Within AM05, MnNiP4 (space group P2/m) (remark: doubtful: it includes the strain energy of another functional's geometry) is found to have a ΔEf of -0.6 eV per atom.

TiZrHf2N4 (space group P-6m2, #187) was studied in hybrid DFT (HSE06), where its ΔEf equals -1.7 eV per atom.

Within HISS+SOC, Na2SiN2 (space group C2/m) is found to have a calculated Eg (direct) of 1.821 eV.

IrIn6 (space group P4/mmm) (-1.5% biaxial strain in the (110) plane) was studied in hybrid DFT (HSE06), where its electronic DOS in a window of about ±0.2 eV centered on the Fermi energy equals 0.419 states/eV per atom, its strain energy per atom equals 2.914 meV atom⁻¹ and its avg. in-plane stress (+ = tension) equals -1.496 GPa.

IrW2Ti (space group P42/mmc, #131) (keeping the TiV2Ir lattice) was studied in DFT-LDA, where its electronic DOS in a window of about ±0.2 eV centered on the Fermi energy equals 0.813 states/eV per atom.

Within HLE16, ScIn3O6 (space group R3) (remark: doubtful) is found to have a hole effective mass mh* harmonically averaged over directions of 2.574 m_0.

CuAsSe (space group P-3m1, #164) was studied in DFT-LDA, where its V/N equals 21 Å^3/atom. As measured, CuAsSe (Pbcn) has a volume of 21.29 Å³/atom (diffraction).

NaSrGaF6 (space group P312) was studied in DFT-LDA, where its calculated bandgap equals 6.3 eV.

Within DFT (r2SCAN), CuMgP (space group P4/nmm, #129) is found to have a ΔEf of -0.5 eV per atom.

HfCu4Te4 (space group I-42m, #121) was studied in r²SCAN+SOC, where its V/N equals 25 Å^3/atom.

BaZnO2 (space group Cmcm) (+1% biaxial strain in the (010) plane) was studied in N12-SX, where its calculated bandgap equals 3.9 eV.

Within HSE12s, Zr2PSe2 (space group C2/m, #12) is found to have a calculated bandgap of 0.0 eV.